DFT results

Zr2TiC3 in Immm, (001) surface, 19.5 Å film
functional: DFT (PBE)
vacuum work function: 3.13 eV

SrCuP in P6$_3$/mmc, #194, neutral Cu-site vacancy, simulation box of 24 atoms
functional: DFT (r2SCAN)
remark: doubtful
near-Fermi-level density of states (DOS, window half-width ≈ 0.4 eV): 0.153 states/eV per atom

Cd2Zn4S3TeSe2 in Cm
functional: PBEsol0
computed bandgap energy: 1.88 eV

rock-salt ZrC in Fm-3m, (001) surface, 14.0 Å film
functional: rVV10
vacuum work function: 4.25 eV
measured: ZrC (Fm-3m): work function 3.5 eV

KLaTi$_2$O$_6$ in I-42m, #121, (100) facet, film thickness 5.5 Å
functional: r2SCAN+rVV10
computed E$_g$^dir: 3.575 eV

Zr2SiGeO8 in C2, neutral Zr vacancy (site 2 of 2), 24-atom cell, from the pure elements
functional: DFT (r2SCAN)
formation energy: 17.54 eV

LiGe$_2$N$_3$ in Cmc2$_1$, #36
functional: DFT (PBEsol)
unit-cell parameter a: 9.546 angstrom
b-axis lattice constant: 5.516 angstrom
lattice parameter c: 5.046 angstrom
crystal density: 4.855 g/cm3
nearest-neighbor distance averaged over all atoms: 1.865 angstrom
mean Li–neighbor distance (4 nearest neighbors): 2.104 angstrom
measured: a = 9.552, b = 5.523, c = 5.039 Å (powder, time-of-flight neutron diffraction, on the paper's own axes)

cubic indium(III) phosphide in F-43m, #216, (110) facet, film thickness 10.3 Å
functional: Vashishta (force field)
γ$_{surf}$: 0.60 J/m^2
measured: surface energy 0.86 J/m² (single crystal, (110) face, indentation bend fracture)